Computed values

DFT-HSE06 predicts that orthorhombic LaGaO<sub>3</sub> (space group Pnma, orthorhombic) (+1.5% shear strain between [001] and [010]) has an average nearest-neighbour interatomic distance of 2.063 angstrom, a min. Ga–1NN distance of 1.975 angstrom and a distance from gallium to the furthest atom in its first coordination sphere of 1.993 angstrom.
rMGGAC predicts that GaAlN<sub>2</sub> (space group P4/nmm, tetragonal) (at 4 GPa) has a calculated lowest direct bandgap of 4.042 eV.
PET-MAD-S 1.6+D3(BJ) (machine-learned potential) predicts that BaMgNF (space group P4/nmm, tetragonal) has a volume per atom of 16.7 Å³ per atom.
DFT-r2SCAN predicts that Ga<sub>6</sub>AlAsSb<sub>6</sub> (space group Imm2, orthorhombic) (+1% uniaxial strain along [100]) (remark: without LO-TO splitting) has an ω<sub>max</sub>(Γ) of 323 cm-1.
vdW-DF-cx predicts that MgNaAgSnS4 (space group I-4) has a volume per atom of 25.1 Å³ per atom.
DFT-HSE06 gives CsKAuAs (space group P21/m) (at 2 GPa) a calculated E<sub>gap</sub> of 1.42 eV.
DFT-r2SCAN gives wurtzite MgO (space group P6<sub>3</sub>mc, hexagonal) (remark: without LO-TO splitting) an ω<sub>max</sub>(Γ) of 540 cm-1. In experiments on MgO (rocksalt, Fm-3m), the highest zone-centre phonon is 401 cm⁻¹ (powder, IR absorption).
rVV10 gives Sn<sub>2</sub>PtS<sub>3</sub>Te<sub>3</sub> (space group P3m1, trigonal) (remark: without LO-TO splitting) an ω<sub>max</sub>(Γ) of 275 cm-1.